| crystal | space group | functional | result | experimental value |
|---|---|---|---|---|
| hexagonal intermetallic Mg₂Ga | P6̄2c | DFT (PBEsol) | volume 19.7 Å³ per atom | volume = 20.15 Å³/atom (diffraction) |
| tetragonal intermetallic Sc₃Ru₂Ga | P4/mmm | DFT-LDA | density of states within about 0.2 eV of the Fermi level 0.511 states/eV per atom | - |